Calculated properties

When CsCl-type RbBr (Pm-3m) is calculated with HSEsol, the magnetization M is 0.00 μ_B/atom.
When O2Ti (P-3m1) is calculated with PBE, the D_calc is 3.06 g cm⁻³, the decomposition energy (negative if stable) is 149 meV/atom and the atomisation energy per atom is 6.75 eV atom⁻¹. Experiment gives O2Ti (phase not stated) a cohesive energy of 458 kcal/mol (experimental atomization energy). Experiment gives O2Ti (rutile, P42/mnm) a density of 4260 kg/m³ (298 K).
We ran PBE on CsTl2LuF6 (Pc) and found that its theoretical lowest direct bandgap is 4.61 eV.
We ran PBE on Sc3Rh5B2 (P4/mbm) and found that its V/N is 14.0 Å^3/atom. In experiments on it, the volume is 13.68 Å³/atom (diffraction).